{"formula": "Ge3Se2SnTe2", "sg": "No. 160", "xc": "B3LYP", "computed maximum gap around the Fermi energy [eV]": 1.263, "computed energy separation between the highest filled and lowest empty states [eV]": 1.263}
{"formula": "2H-S2Sn", "case": "Sb dopant on a Sn site, under -1.2% of biaxial strain in the (0001) plane, 1 in 9", "xc": "PBE+D3(BJ)", "computed maximum gap around the Fermi energy [eV]": 0.426, "computed energy separation between the highest filled and lowest empty states [eV]": 0.000, "observed": "undoped S2Sn (hexagonal, P-3m1): band gap 2.3 eV"}
{"formula": "Al6AsP5", "sg": "No. 25", "xc": "PBE", "computed maximum gap around the Fermi energy [eV]": 1.373, "computed energy separation between the highest filled and lowest empty states [eV]": 1.373}
{"formula": "Al4AsP3", "sg": "No. 115", "case": "neutral P-on-Al antisite defect (next to 4 P), under +1.5% of biaxial strain in the (001) plane, 32-atom cell", "xc": "HSE03", "remark": "doubtful", "computed maximum gap around the Fermi energy [eV]": 0.744, "net spin magnetic moment per cell [Bohr magnetons]": 0.000}
{"formula": "Al2GaInN4", "sg": "No. 111", "case": "neutral In vacancy defect, 32-atom cell", "xc": "PBE0@PBE", "remark": "doubtful", "computed maximum gap around the Fermi energy [eV]": 1.640, "computed energy separation between the highest filled and lowest empty states [eV]": 1.640}
{"formula": "MoSSe3W", "sg": "No. 156", "case": "neutral Se vacancy defect (site 1 of 3), 24-atom cell", "xc": "HSE06", "computed maximum gap around the Fermi energy [eV]": 0.757, "computed energy separation between the highest filled and lowest empty states [eV]": 0.757}
{"formula": "B1 MgSe", "xc": "HSE06@PBE", "computed maximum gap around the Fermi energy [eV]": 2.679, "computed energy separation between the highest filled and lowest empty states [eV]": 2.679, "observed": "MgSe (zincblende, F-43m): band gap 4.0 eV"}
{"formula": "ferroelectric LiO3Ta", "sg": "No. 161", "xc": "r2SCAN", "computed maximum gap around the Fermi energy [eV]": 4.176, "computed energy separation between the highest filled and lowest empty states [eV]": 4.176, "observed": "band gap 4.7 eV"}
{"formula": "Cd3S4Zn", "sg": "No. 8", "case": "neutral S-on-Cd antisite defect (site 2 of 3), 32-atom cell", "xc": "PBEsol", "computed maximum gap around the Fermi energy [eV]": 0.936, "computed energy separation between the highest filled and lowest empty states [eV]": 0.936}
{"formula": "GeSi", "sg": "No. 1", "case": "neutral Si-on-Ge antisite defect (site 1 of 5), 30-atom cell", "xc": "B3LYP", "remark": "doubtful: the step to a band edge, which was taken from another method's bands, may not hold here", "computed maximum gap around the Fermi energy [eV]": 1.606, "computed energy separation between the highest filled and lowest empty states [eV]": 1.606, "observed": "Si0.5Ge0.5 (alloy, amorphous): optical gap 1.45 eV (film, hydrogenated a-Si,Ge:H, about 50 at.% Ge, glow discharge, Tauc plot)"}
{"formula": "S3SeSn2", "case": "Ge dopant on a Sn site (next to 5 S and 1 Se) in a sheet, 1 in 12", "xc": "HSE06@PBE", "computed maximum gap around the Fermi energy [eV]": 1.611, "computed energy separation between the highest filled and lowest empty states [eV]": 1.611}
{"formula": "GeSi3O8", "sg": "Cmmm", "xc": "PBE", "computed maximum gap around the Fermi energy [eV]": 3.550, "computed energy separation between the highest filled and lowest empty states [eV]": 3.550}
{"formula": "Al2GaInS6", "sg": "No. 146", "xc": "RPBE+D3", "computed maximum gap around the Fermi energy [eV]": 1.995, "computed energy separation between the highest filled and lowest empty states [eV]": 1.995}
{"formula": "CsF6Pb2Tl", "sg": "No. 146", "case": "neutral Pb vacancy defect (site 2 of 2), 30-atom cell", "xc": "r2SCAN", "computed maximum gap around the Fermi energy [eV]": 2.689, "computed energy separation between the highest filled and lowest empty states [eV]": 1.225}
{"formula": "InGaS2", "sg": "P63mc", "case": "under +1.5% of biaxial strain in the (0001) plane", "xc": "PBE+D3(BJ)", "computed maximum gap around the Fermi energy [eV]": 0.715, "computed energy separation between the highest filled and lowest empty states [eV]": 0.715}
{"formula": "Mg5ZnO6", "sg": "C2/m", "case": "Cl substituting for O (next to 5 Mg and 1 Zn), 1 in 12", "xc": "PBE", "computed maximum gap around the Fermi energy [eV]": 2.755, "computed energy separation between the highest filled and lowest empty states [eV]": 0.000}
{"formula": "BiSbSe2Te", "sg": "P2/m", "case": "P substituting for Se (next to 1 Bi and 2 Sb), 12.5% P", "xc": "r2SCAN+D3(BJ)", "computed maximum gap around the Fermi energy [eV]": 0.325, "computed energy separation between the highest filled and lowest empty states [eV]": 0.000, "observed": "undoped BiSbSe2Te (alloy, R-3m): band gap 0.16 eV (300 K, onset of infrared transmittance)"}
{"formula": "AlO3Sc", "sg": "No. 161", "case": "Zr dopant on a Sc site, 25% Zr", "xc": "optB88-vdW", "computed maximum gap around the Fermi energy [eV]": 4.564, "computed energy separation between the highest filled and lowest empty states [eV]": 0.000}
{"formula": "CaF6Rb2Zn", "sg": "No. 123", "xc": "PBE0@PBE", "computed maximum gap around the Fermi energy [eV]": 8.062, "computed energy separation between the highest filled and lowest empty states [eV]": 8.062}
{"formula": "C6GeSi5", "sg": "No. 156", "case": "P dopant on a C site (site 6 of 6), 1 in 24", "xc": "mBJ", "computed maximum gap around the Fermi energy [eV]": 1.885, "computed energy separation between the highest filled and lowest empty states [eV]": 0.000}
{"formula": "rock-salt BaO", "sg": "No. 225", "case": "neutral Ba vacancy defect, 32-atom cell", "xc": "PBE+D4", "computed maximum gap around the Fermi energy [eV]": 2.441, "computed energy separation between the highest filled and lowest empty states [eV]": 0.000, "observed": "undoped BaO (rocksalt, Fm-3m): band gap 4.0 eV"}
{"formula": "MgO2Zn", "sg": "No. 164", "case": "neutral O vacancy defect (next to 6 Zn), 48-atom cell", "xc": "HSE06@PBE", "computed maximum gap around the Fermi energy [eV]": 1.934, "computed energy separation between the highest filled and lowest empty states [eV]": 1.934, "observed": "MgO2Zn (alloy, P63mc): band gap 4.5 eV (film)"}
{"formula": "Al2BiLuO6", "sg": "No. 146", "case": "Sc dopant on a Bi site, 1 in 4", "xc": "r2SCAN", "computed maximum gap around the Fermi energy [eV]": 3.876, "computed energy separation between the highest filled and lowest empty states [eV]": 3.876}
{"formula": "β-InSe", "sg": "No. 194", "case": "Ge dopant on an In site, under -4.5% of biaxial strain in the (0001) plane, 1 in 16", "xc": "r2SCAN+rVV10", "remark": "doubtful: the moment doesn't fit the electron count, so bands are partly filled on this k-mesh", "computed maximum gap around the Fermi energy [eV]": 0.636, "computed energy separation between the highest filled and lowest empty states [eV]": 0.000, "observed": "undoped InSe (P63/mmc): band gap 1.34 eV (12 K, photoluminescence)"}